crystal  symmetry  expt.  functional  remark  magnetic moment per atom [μB per atom]
CuNaTe  #62  -  r2SCAN+rVV10  -  0.0
wurtzite ZnTe  #186  -  r²SCAN  -  0.0
periclase (MgO)  -  -  r²SCAN  -  0.0
TlMn2FeSe4  P2  -  r²SCAN  -  0.6
Co$_2$O$_5$P  #2  -  r2SCAN+U  -  0.1
GaInZnTe$_4$  #82  -  r²SCAN  -  0.0
ZrAgF$_6$  #2  -  r²SCAN  -  0.0
Co$_4$CuO$_5$  #2  -  r2SCAN+U  -  0.0
CaPt2Al  R-3m  -  PBE  -  0.0
FeBaO$_3$  #186  FeBaO3 (cubic perovskite, Pm-3m): saturation moment per atom = 0.7 μB (powder, in a saturating field, magnetisation)  r2SCAN+U  -  0.0
LiI  R-3  -  HSE06  -  0.0
YbMg2Sb2  P-3m1  -  r2SCAN+rVV10  -  0.0
FeAsO3  R-3  -  r2SCAN+rVV10  -  0.0
TbPd5In4  C2/m  -  PBE  4f moments left out  0.0
Fe$_4$Cs$_6$O$_7$Se$_2$  #164  -  r2SCAN+rVV10  -  0.0
YP5  P21/m  -  r²SCAN  -  0.0
K$_4$Rb$_2$Te$_3$  #139  -  r²SCAN  -  0.0
LiRaI3  Pm-3m  -  r2SCAN+rVV10  -  0.0
Hf$_2$PbCs$_2$O$_6$  #139  -  PBEsol  -  0.0
SnCu$_4$Ca  #216  -  r²SCAN  -  0.0
InLuSe$_2$  #166  -  r2SCAN+rVV10  -  0.0
Al$_3$CaGeS$_5$  #164  -  r²SCAN  -  0.0
OsTiAs  #129  -  r2SCAN+rVV10  -  0.0
SnLa$_2$I$_2$  #166  -  r2SCAN+rVV10  -  0.0